First-principles data

YSc3Zn4 (P4/mmm) by DFT-PBEsol -> elastic tensor component C33 113.4 GPa, elastic tensor component C44 61.66 GPa, Poisson's ratio (Voigt–Reuss–Hill average) 0.270, longitudinal sound velocity v_l (polycrystalline) 5.055 km s⁻¹, transverse sound velocity v_t of the polycrystalline aggregate 2.838 km s⁻¹, elastic-constant Debye temperature T_D 352.6 K
Nb2SnSe6 (P-3m1) by rev-vdW-DF2 -> elastic tensor component C33 41.62 GPa, elastic tensor component C44 12.42 GPa, Poisson's ratio (Voigt–Reuss–Hill average) 0.238
NiInSn (I4/mmm) by hybrid DFT (HSE06) -> elastic tensor component C33 209.7 GPa, elastic tensor component C44 42.18 GPa, Poisson's ratio (Voigt–Reuss–Hill average) 0.282, longitudinal sound velocity v_l (polycrystalline) 4.242 km s⁻¹, transverse sound velocity v_t of the polycrystalline aggregate 2.338 km s⁻¹, elastic-constant Debye temperature T_D 289.4 K
SrPd2As2 (I4/mmm) by DFT-PBEsol -> elastic tensor component C33 141.3 GPa, elastic tensor component C44 43.80 GPa, Poisson's ratio (Voigt–Reuss–Hill average) 0.321, longitudinal sound velocity v_l (polycrystalline) 4.299 km s⁻¹, transverse sound velocity v_t of the polycrystalline aggregate 2.208 km s⁻¹, elastic-constant Debye temperature T_D 273.8 K [experiment: Debye temperature 298 K (ThCr2Si2-type, collapsed tetragonal, single crystal, calorimetric, low-temperature heat capacity)]